Calculated properties

When As2 Ca1 Cu1 Ni1 [I-4m2, tetragonal] is calculated with r2SCAN, the shortest Cu–As distance is 2.39 Å, the shortest Ni–As distance is 2.39 Å and the shortest Ca–As distance is 3.15 Å.
We ran r²SCAN+U+rVV10 on F1 I1 Mn1 [P21/c, monoclinic] and found that its energy above the convex hull is 53 meV per atom, its theoretical density is 4.66 g/cc and its SOC-corrected formation energy is -1.834 eV/atom.
When Ag2 Ga1 Se4 Te1 [P1, triclinic] is calculated with r²SCAN+rVV10, the Drude plasma energy ħΩ_p is 1.75 eV, the RMS Fermi velocity is 2.75 ×10⁵ m/s, the interconnect figure of merit ρλ is 46.6 ×10⁻¹⁶ Ω m², the min. plasma freq. is 1.17 eV, the maximum plasma frequency is 2.20 eV and the product of bulk resistivity and mean free path (ρ0λ) along the optimal axis is 30.6 ×10⁻¹⁶ Ω m².
When Cr1 F4 Na2 [P21/c, monoclinic] is calculated with HSE06, the theoretical min. direct gap is 3.87 eV.
When Al2 Np1 [Fd-3m, cubic] is calculated with r2SCAN, the electric field gradient Vzz at Al is 1.23 ×10²¹ V/m², the η of the EFG at Al is 0.00, the magnitude of the Al quadrupole coupling constant is 4.36 MHz and the highest nuclear quadrupole resonance frequency of aluminum is 1.31 MHz.
We ran r²SCAN+rVV10 on Ca2CuO2I2 [I4/mmm] and found that its electron density-of-states effective mass is 2.3 m₀, its effective density of states in the conduction band at 300 K is 8.9e+19 cm^-3, its energy separation to the next conduction band of the same spin is 3.21 eV, its hole mass is 0.70 m₀, its m*_DOS,h is 2.6 m₀ and its effective valence band density of states (300 K) is 1e+20 cm^-3.
When Al1 K1 P2 S7 [C2, monoclinic] is calculated with r2SCAN, the mean Bader basin volume V_Bader of K is 23.3 Å³, the mean Bader basin volume V_Bader of Al is 4.7 Å³, the mean Bader basin volume V_Bader of P is 10.3 Å³ and the mean Bader basin volume V_Bader of S is 30.4 Å³.
When C9H14Cl6N2O4 (P21) is measured, the volume is 12.39 Å³/atom (293 K, diffraction). When C9H14Cl6N2O4 [P21, monoclinic] is calculated with r²SCAN+rVV10, the volume is 11.5 A^3/atom.